compound & symmetry & system & functional & remark & result & lab value \\
\hline
trigonal CdZnTe$_{2}$ & P3m1 & ε$_{biax}$ = +1.6% in the (0001) plane, all other strains zero & bond-order (force field) & - & E$_{strain}$ 5.407 meV atom⁻¹; mean biaxial stress (tension positive) 1.643 GPa & - \\
Ta3TiC4 & Cmmm & - & PET-MAD-S 1.6 (machine-learned potential) & - & enthalpy of formation -0.84 eV per atom & - \\
trigonal TaNbC & P3m1 & - & PBE & - & v$_{t}$ (polycrystal) 3.329 km/s; Debye temperature from elastic constants 457.4 K & - \\
orthorhombic HfTi$_{3}$O$_{8}$ & Cmmm & uniaxially strained by +2% along [100] & PBE & doubtful & m$_{e}$* 0.89 m₀ & - \\
Al2SeS & Pmn21 & - & SevenNet-0 (machine-learned potential) & - & atomic volume 25.0 Å³ per atom & - \\
tetragonal Li$_{2}$TaNbO$_{6}$ & P4/m & - & PBEsol & - & hole eff. mass (directional harmonic avg.) 1.726 m₀ & - \\
Ti2CN & R-3m & on the lattice of Zr2CN & PBEsol & - & lowest zone-centre optic mode frequency (negative when imaginary) 75.96 cm^-1 & - \\
rhombohedral CdZn$_{3}$S$_{3}$Se & R3m & uniaxially strained by -1% along [0001] & PET-OMat-S (machine-learned potential) & - & E$_{strain}$ 0.678 meV atom⁻¹; longitudinal stress in uniaxial tension (+) or compression (−) -0.951 GPa & - \\
zinc-blende gallium nitride & F$\bar{4}$3m & - & B3LYP & - & computed E$_{g}$ (direct) 3.275 eV & band gap = 3.3 eV (cubic) \\
CdHgBe2Te4 & P3m1 & - & PET-OMat-S (machine-learned potential) & - & enthalpy of formation -0.25 eV per atom & - \\
orthorhombic TaNbCN & Pmm2 & - & PBE & - & N(E) within ~0.2 eV of E$_{F}$ 0.508 states/eV per atom & - \\
GaS (gallium(II) sulfide) & - & sheet & revPBE+D3(BJ) & - & lowest zone-centre optic mode frequency (negative when imaginary) 66.50 cm^-1 & - \\
In5Al2GaSe8 & C2 & - & PET-OMat-S (machine-learned potential) & without LO-TO splitting & highest Γ-point phonon frequency 352 cm^-1 & - \\
rhombohedral PbSiSe$_{3}$ & R3m & under biaxial strain of -0.8% in the (0001) plane & rev-vdW-DF2 & - & out-of-plane strain ε$_{⊥}$ for the (0001) orientation 0.888 % & - \\
orthorhombic CdZnAs$_{4}$ & F222 & - & PBE & - & Debye temperature from elastic constants 231.9 K & - \\
monoclinic barium bismuthate & C2/m & under biaxial strain of +3% in the (100) plane & PBE & - & atomic volume 17.8 Å³ per atom & unstrained BaBiO3 (C2/m): volume = 16.35 Å³/atom (diffraction) \\
HfVMoSi6 & P2 & - & PET-MAD-S 1.6 (machine-learned potential) & - & Hill shear modulus 130.5 GPa; VRH Young's modulus 308.8 GPa & - \\
orthorhombic CdZn$_{3}$ & Pmm2 & uniaxially strained by -1.6% along [010] & PBEsol & doubtful: it relaxed to a cell whose proportions differ from the given one's by over 8% & computed bandgap 0.00 eV & - \\
hexagonal Co$_{2}$PSb & P$\bar{6}$m2 & - & PBEsol & - & atomic volume 13.9 Å³ per atom & - \\
GaAlNP & P3m1 & +2% uniaxial strain along [0001] & PBEsol & without LO-TO splitting & highest Γ-point phonon frequency 524 cm^-1 & - \\
cubic ZnSO$_{4}$ (zinc sulfate) & F$\bar{4}$3m & - & SevenNet-l3i5 (machine-learned potential) & - & enthalpy of formation -1.35 eV per atom & ZnSO4 (Pnma): formation enthalpy = -983 kJ/mol (powder, standard thermochemical table) \\
tetragonal La$_{2}$Hf$_{2}$O$_{5}$Se$_{2}$ & I4/mmm & P = 4 GPa & PBEsol & - & atomic volume 17.5 Å³ per atom & - \\
tetragonal TlCuSnN$_{2}$ & P$\bar{4}$m2 & - & HSE06 & - & computed bandgap 0.00 eV & - \\
A15 Cr3Pt & Pm-3n & started as Pm-3n & PBEsol & - & atomic volume 12.3 Å³ per atom & volume = 13.03 Å³/atom (diffraction) \\
D022 tantalum trialuminide & - & uniaxial ε_[001] = +2%, ε$_{⊥}$ = 0 & PET-OMat-S (machine-learned potential) & - & lowest zone-centre optic mode frequency (negative when imaginary) 156.3 cm^-1 & - \\
trigonal AgIn & P3m1 & uniaxially strained by -0.8% along [0001] & PBEsol & - & average v$_{F}$ 9.443 10⁵ m/s; E$_{strain}$ 0.411 meV atom⁻¹; longitudinal stress in uniaxial tension (+) or compression (−) -0.789 GPa & - \\
monoclinic Hf$_{3}$ZrSe$_{8}$ & P2/m & under biaxial strain of +0.75% in the (100) plane & HSE06@PBE & - & computed E$_{g}$ (direct) 1.167 eV & - \\
monoclinic AuIn$_{4}$ & C2/m & - & PBEsol & - & N(E) within ~0.2 eV of E$_{F}$ 0.400 states/eV per atom & - \\
rhombohedral In$_{2}$GaAl$_{2}$Sb$_{5}$ & R3m & - & PBEsol & - & enthalpy of formation -0.08 eV per atom & - \\
rutile titanium dioxide & P4$_{2}$/mnm & uniaxially strained by +2% along [100] & PBE & - & computed bandgap 1.90 eV & unstrained TiO2 (rutile, P42/mnm): band gap = 3.1 eV (bulk) \\
orthorhombic PdNiB$_{2}$ & Pmn2$_{1}$ & cell parameters taken from FeNiB$_{2}$ & PBEsol & - & mean nearest-neighbour distance 1.920 Å; ⟨d⟩ from the Pd site to its 7 NNs 2.196 Å & - \\
tetragonal LaTaO$_{4}$ (lanthanum tantalate) & P$\bar{4}$m2 & - & PBE & - & atomic volume 12.8 Å³ per atom & LaTaO4 (Cmc21): volume = 13.72 Å³/atom (diffraction) \\